Calculated properties

Q: What does r2SCAN, at 300 K with vibrations give for thortveitite (Sc2Si2O7) [C2/m]?
A: The equilibrium volume at 300 K (r2SCAN + phonons) is 11.59 A^3/atom.
Experimentally, Sc2Si2O7 (C2/m) has a volume of 11.47 Å³/atom (diffraction).

Task: estimate the r2SCAN+U result for monoclinic Cu5Cs3O4 [P21/c, monoclinic].
Answer: formation energy -1.02 eV/atom

Task: estimate the DFT (r2SCAN) result for cubic Os2Sn6CaF6 [Fm-3m, cubic].
Answer: magnetic moment 0.00 μ_B/atom

Q: What does DFT (r2SCAN) give for orthorhombic Ta2HfC2 [Immm, orthorhombic]?
A: The cell volume per atom is 13.7 A^3/atom.

Task: estimate the DFT (r2SCAN) result for trigonal IrSnCdO6 [P312, trigonal].
Answer: crystal density 7.55 g cm⁻³, ΔE vs. competing phases 96 meV/atom and cohesive energy 4.33 eV/atom

Q: What does DFT (r2SCAN) give for monoclinic SrMgTe2O6 [P21/c, monoclinic]?
A: The formation energy is -2.00 eV/atom.

Task: estimate the HSE06 with independent particles result for monoclinic NbMn3O8 [P2, monoclinic] (wavelength: 193).
Answer: absorption coefficient α at λ = 193 nm from the HSE06 band structure 111.35 per μm and HSE06 high-frequency dielectric constant in the independent-particle approximation 6.20

Q: What does r2SCAN+rVV10 give for SbSiTe3 [R-3] (temperature: 300)?
A: The κ_L along c at 300 K (r2SCAN-BTE) is 0.88 W m⁻¹ K⁻¹.
In experiments on it, the thermal conductivity is 1 W/(m K) (polycrystal, 310 K, less the electrons' part).

Q: What does hybrid DFT (HSE06) give for Hg2MoO4 [P21/c]?
A: The magnetic moment is 0.00 μ_B/atom.

Task: estimate the DFT (r2SCAN) result for triclinic WTe7O24 [P-1, triclinic].
Answer: bulk elastic modulus 112 GPa

Task: estimate the r2SCAN+U result for Sr2NiTaO6 [I4/m].
Answer: crystal density 7.03 g cm⁻³, ΔE vs. competing phases 31 meV/atom and DOS at the Fermi level 0.09 per eV per atom

Task: estimate the DFT (r2SCAN) result for Hf4ZrAl3C7 [P63/mmc].
Answer: formation energy -0.80 eV/atom

Q: What does r2SCAN+rVV10 give for tetragonal Be2SiTe4 [I-42m, tetragonal]?
A: The cell volume per atom is 27.6 A^3/atom.

Q: What does r2SCAN+rVV10 give for rhombohedral Pd4Mg4LiGeSb3 [R3m, rhombohedral]?
A: The shear modulus is 35 GPa and the Young's modulus is 93 GPa.

Q: What does strained cells' levels (r2SCAN, without spin-orbit coupling) give for rhombohedral CdMgSe4 [R-3, rhombohedral] (temperature: 600, bands: hse06, carriers: holes, doping: 19)?
A: The hole deformation potential is 1.0 eV.

Task: estimate the r2SCAN+rVV10 result for orthorhombic YLa5O6Te3 [Imm2, orthorhombic].
Answer: crystal density 6.47 g cm⁻³, ΔE vs. competing phases 9 meV/atom and cohesive energy 6.66 eV/atom